{"compound": "Ca2PdAu", "space_group": "Amm2", "method": "r2SCAN", "density [g/cm3]": 6.56, "crystal binding energy relative to isolated atoms [eV/atom]": 3.71, "total DOS at the Fermi energy [per eV per atom]": 0.38}
{"compound": "intermetallic NpGa₆", "space_group": "P4/nbm", "method": "PBE", "total magnetic moment per atom [μB/atom]": 0.0}
{"compound": "MgOsSi (magnesium osmium silicide)", "space_group": "I4mm", "method": "HSE06", "calculated smallest valence-to-conduction band separation at the same k-point [eV]": 1.33}
{"compound": "tetragonal BaTiO3", "space_group": "P4mm", "method": "r2SCAN", "total magnetic moment per atom [μB/atom]": 0.0}
{"compound": "BeCO₃", "space_group": "Ama2", "method": "r2SCAN0", "calculated band gap [eV]": 9.2}
{"compound": "CaCeO₃ (calcium cerium oxide)", "space_group": "Pnma", "method": "r2SCAN", "total magnetic moment per atom [μB/atom]": 0.0}
{"compound": "Ca₂MnO₃ (calcium manganese oxide)", "space_group": "Immm", "method": "r2SCAN+U", "formation energy [eV/atom]": -2.8}
{"compound": "NaW2O6", "space_group": "Fm-3m", "method": "r2SCAN", "total magnetic moment per atom [μB/atom]": 0.0}
{"compound": "BeF2", "space_group": "I-4", "system": "no spin", "experimental value": "BeF2 (amorphous): density = 1.986 g/cm³ (298 K); BeF2 (phase not stated): cohesive energy = 359.4 kcal/mol (experimental atomization energy per formula unit)", "method": "r2SCAN+rVV10", "density [g/cm3]": 1.43, "crystal binding energy relative to isolated atoms [eV/atom]": 5.36}
{"compound": "ReF₄ (rhenium fluoride)", "space_group": "I4/mmm", "method": "r2SCAN+rVV10", "total magnetic moment per atom [μB/atom]": 0.0}
{"compound": "Rb₂YTiCl₆ (rubidium yttrium titanium chloride)", "space_group": "P3̄m1", "method": "r2SCAN+U", "maximum atomic magnetic moment μ_max [μB]": 1.94, "spontaneous magnetization [T]": 0.00, "energetic preference for ferromagnetism over the lowest-lying alternative ordering [meV per magnetic atom]": -61}
{"compound": "CdAlPS", "space_group": "I2₁2₁2₁", "method": "r2SCANh", "mean atomic volume [Å³ per atom]": 22}
{"compound": "Ba₃Fe₂O₇ (barium iron oxide)", "space_group": "Cmcm", "method": "HSE06", "formation energy [eV/atom]": -2.1}
{"compound": "Na₅LiAs₂ (sodium lithium arsenide)", "space_group": "Pmmn", "method": "PBE", "formation energy [eV/atom]": -0.5}
{"compound": "LuFe₂Ge₂ (lutetium iron germanide)", "space_group": "P4/nmm", "method": "r2SCAN", "total magnetic moment per atom [μB/atom]": 0.0}
{"compound": "Ho₂CoPa₄O₁₄ (holmium cobalt protactinium oxide)", "space_group": "C2/m", "method": "harmonic phonons (r2SCAN+U, with PBEsol+U's Born charges)", "lowest optical phonon frequency at Γ from r2SCAN+U (negative if imaginary) [cm^-1]": 26, "r2SCAN+U maximum zone-center phonon frequency without the nonanalytic correction [cm^-1]": 665, "lowest vibrational frequency among modes that double the unit cell (r2SCAN with Hubbard U, negative for an unstable mode) [cm^-1]": -78, "imaginary soft-mode frequency from r2SCAN with a Hubbard U correction (most negative value, 0 if none) [cm^-1]": -78, "phonon ω_max (r2SCAN+U) [cm^-1]": 672}
{"compound": "YbOCl", "space_group": "Pmmn", "method": "PBEsol", "Hubbard-I promotion energy of an f electron into empty conduction states [eV]": 7.8}
{"compound": "SiAs", "space_group": "P3̄m1", "experimental value": "SiAs (C2/m): density = 3.76 g/cm³", "method": "r2SCAN", "density [g/cm3]": 3.55, "energy relative to the most stable decomposition products [meV/atom]": 20, "crystal binding energy relative to isolated atoms [eV/atom]": 3.87}
{"compound": "SbAsTe₃", "space_group": "P3₁", "method": "r2SCAN+rVV10", "formation energy [eV/atom]": 0.0}
{"compound": "Fe₂O₃ (iron oxide)", "space_group": "P3₁21", "experimental value": "Fe2O3 (R-3c): ordered moment = 4.22 μB (powder, for Fe, neutron diffraction); Fe2O3 (γ, maghemite, spinel, Fd-3m): saturation magnetisation = 0.503 T (298 K, approximate, bulk value)", "method": "PBE", "maximum atomic magnetic moment μ_max [μB]": 3.14, "spontaneous magnetization [T]": 0.00, "energetic preference for ferromagnetism over the lowest-lying alternative ordering [meV per magnetic atom]": -649}
{"compound": "Tl₃SbTeSe₂", "space_group": "Cm", "method": "r2SCAN+rVV10", "formation energy [eV/atom]": -0.3}
{"compound": "K2CrMnP2", "space_group": "Pccm", "method": "r2SCAN", "maximum atomic magnetic moment μ_max [μB]": 3.81, "spontaneous magnetization [T]": 0.00, "magnitude of the spin polarisation of the Fermi-level density of states [%]": 0.0, "energetic preference for ferromagnetism over the lowest-lying alternative ordering [meV per magnetic atom]": -291}
{"compound": "α-LiGaO₂", "system": "non-spin-polarized", "experimental value": "LiGaO2 (Pna21): volume = 10.75 Å³/atom (diffraction)", "method": "r2SCAN+U+rVV10", "mean atomic volume [Å³ per atom]": 9}
{"compound": "HgPdF6", "space_group": "R-3", "method": "HSE06", "calculated smallest valence-to-conduction band separation at the same k-point [eV]": 3.70}